Simulation summary

According to DFT-PBEsol, rhombohedral ZnKSH (R-3m) has a V/N of 19.1 Å³ per atom.

According to TM, hexagonal dimanganese nitride (Mn2N) (P63/mmc) (at 2 GPa) has a V/N of 8.6 Å³ per atom.

According to rVV10, gamma′-GaSe (R-3m) has a V/N of 25.8 Å³ per atom. Experimentally, GaSe (P63/mmc) has a volume of 24.13 Å³/atom (diffraction).

According to PET-MAD-S 1.6 (machine-learned potential), monoclinic Cs2H2STe (Pm) has a V/N of 35.4 Å³ per atom.

According to rVV10, Pt2Pd2Te6SeS (Cm) has a V/N of 24.6 Å³ per atom.

According to MEAM (force field), NiCu2 (I4/mmm) (-1.6% uniaxial strain along [110]) has a V/N of 11.5 Å³ per atom.

According to r²SCAN+D3(BJ)-ATM, tetragonal Y3Sc5N8 (P4mm) has a V/N of 12.6 Å³ per atom.

At the DFT-r2SCAN level, Y2ZnAl (Imm2) shows a V/N of 23.1 Å³ per atom.

At the r²SCAN+SOC level, hexagonal GaZnCu6 (P-6m2) shows a V/N of 12.0 Å³ per atom.

At the MACE-MPA-0+D3(BJ) (machine-learned potential) level, Mg2Si2P2SbAs (P1) shows a V/N of 23.0 Å³ per atom.

According to GFN1-xTB (tight binding), tetragonal Cu2BeCl4 (I-42m) has a V/N of 21.5 Å³ per atom.

At the MACE-MPA-0 (machine-learned potential) level, Ti4N3O (Cmmm) shows a V/N of 9.7 Å³ per atom.

At the DFT-PBEsol level, rhombohedral lead metastannate (PbSnO3) (R-3) shows a V/N of 16.7 Å³ per atom. In experiments on PbSnO3 (Fd-3m), the volume is 15.39 Å³/atom (diffraction).

At the DFT-HSE06 level, rhombohedral Ga2In (R-3m) shows a V/N of 23.3 Å³ per atom.

According to SCAN+rVV10, rhombohedral InBNP (R3m) (at 5 GPa) has a V/N of 13.3 Å³ per atom.

According to DFT-HSE06, rhombohedral B2NP (R3m) has a V/N of 8.6 Å³ per atom.